Q: What does DFT-PBEsol give for Bi2TiAlO6 in P4/mmm?
A: The volumetric mass density is 8.594 g/cm3, the average nearest-neighbour interatomic distance is 2.067 Å, the lattice constant a is 5.420 Å, the c-axis length is 3.873 Å and the Bi-site bond length averaged over the 12 nearest neighbours is 2.720 Å.

Task: estimate the DFT-PBE result for Ge3S4Sn in Cmmm.
Answer: volumetric mass density 4.534 g/cm3, average nearest-neighbour interatomic distance 2.737 Å, lattice constant a 7.857 Å, b lattice parameter 11.08 Å, c-axis length 3.911 Å and S-site bond length averaged over the 6 nearest neighbours 2.772 Å

Task: estimate the DFT-PBEsol result for AlO3Y in R-3c (at 2.5 GPa).
Answer: volumetric mass density 5.483 g/cm3, average nearest-neighbour interatomic distance 1.948 Å and Y-site bond length averaged over the 6 nearest neighbours 2.417 Å
Experimentally, AlO3Y (perovskite, Pnma) at ambient pressure has a density of 5.37 g/cm³ (single crystal).

Task: estimate the DFT-PBEsol result for Al2AsP in R3m.
Answer: volumetric mass density 3.064 g/cm3, average nearest-neighbour interatomic distance 2.393 Å, lattice constant a 3.942 Å, c-axis length 19.32 Å and P-site bond length averaged over the 4 nearest neighbours 2.390 Å

Q: What does DFT-PBE give for Ge2NbS8Zr in Immm?
A: The volumetric mass density is 3.824 g/cm3, the average nearest-neighbour interatomic distance is 2.421 Å, the lattice constant a is 7.241 Å, the b lattice parameter is 8.270 Å, the c-axis length is 8.497 Å and the Nb-site bond length averaged over the 6 nearest neighbours is 2.469 Å.

Q: What does DFT-PBEsol give for CsRe2P2 in I4/mmm?
A: The volumetric mass density is 8.631 g/cm3, the average nearest-neighbour interatomic distance is 2.644 Å, the lattice constant a is 3.795 Å, the c-axis length is 15.16 Å and the Re-site bond length averaged over the 4 nearest neighbours is 2.425 Å.

Q: What does DFT-PBEsol give for Al2AsSb in Ima2?
A: The volumetric mass density is 3.998 g/cm3, the average nearest-neighbour interatomic distance is 2.522 Å, the lattice constant a is 8.378 Å, the b lattice parameter is 8.387 Å and the c-axis length is 11.85 Å.

Task: estimate the DFT-PBEsol result for N4NbTiZr2 in Pmmm.
Answer: volumetric mass density 7.216 g/cm3, average nearest-neighbour interatomic distance 2.199 Å, lattice constant a 3.129 Å, b lattice parameter 4.432 Å, c-axis length 6.293 Å and Zr-site bond length averaged over the 6 nearest neighbours 2.218 Å

Task: estimate the DFT-PBE result for Cd2SSe in P-4m2.
Answer: volumetric mass density 4.997 g/cm3, average nearest-neighbour interatomic distance 2.606 Å, lattice constant a 4.289 Å, c-axis length 6.067 Å and Cd-site bond length averaged over the 4 nearest neighbours 2.627 Å

Q: What does PBE+D3(BJ) give for LiNaNbSe2 in P3m1?
A: The volumetric mass density is 4.492 g/cm3, the average nearest-neighbour interatomic distance is 2.652 Å, the lattice constant a is 3.487 Å, the c-axis length is 9.856 Å and the d_avg (Se site to first-shell neighbours) is 2.704 Å.

Q: What does DFT-PBEsol give for AlGa2As3 in I-4m2?
A: The volumetric mass density is 4.750 g/cm3, the average nearest-neighbour interatomic distance is 2.455 Å, the lattice constant a is 4.013 Å, the c-axis length is 16.99 Å and the As-site bond length averaged over the 4 nearest neighbours is 2.455 Å.

Task: estimate the DFT-PBE result for B2C2Cd3Ge3 in P-6m2.
Answer: volumetric mass density 6.293 g/cm3, average nearest-neighbour interatomic distance 2.216 Å, lattice constant a 3.626 Å, c-axis length 13.92 Å and d_avg (Cd site to first-shell neighbours) 3.111 Å

Task: estimate the PBE+D3(BJ) result for ZrSnSe4 in P2/m.
Answer: volumetric mass density 5.781 g/cm3, average nearest-neighbour interatomic distance 2.698 Å, lattice constant a 5.974 Å, b lattice parameter 3.773 Å, c-axis length 6.706 Å and cell angle beta (conventional cell) 92.21 degrees

Task: estimate the DFT-PBEsol result for Al2Cu in P4/mmm (at 9 GPa).
Answer: volumetric mass density 4.428 g/cm3, average nearest-neighbour interatomic distance 2.428 Å and shortest interatomic distance involving Cu 2.428 Å
In the lab, Al2Cu (C16, I4/mcm) at ambient pressure shows a density of 4.357 g/cm³.

Task: estimate the PBE+D3(BJ) result for MoNbS4 in P-6m2.
Answer: volumetric mass density 4.896 g/cm3, average nearest-neighbour interatomic distance 2.432 Å, lattice constant a 3.223 Å, c-axis length 11.96 Å and Nb-site bond length averaged over the 6 nearest neighbours 2.449 Å

Q: What does DFT-PBE give for MnP-type GePd?
A: The volumetric mass density is 8.961 g/cm3, the average nearest-neighbour interatomic distance is 2.517 Å, the lattice constant a is 5.814 Å, the b lattice parameter is 3.610 Å, the c-axis length is 6.322 Å and the Pd-site bond length averaged over the 10 nearest neighbours is 2.765 Å.
As measured, it has a = 5.782, b = 3.481, c = 6.259 Å (diffraction, on the paper's own axes).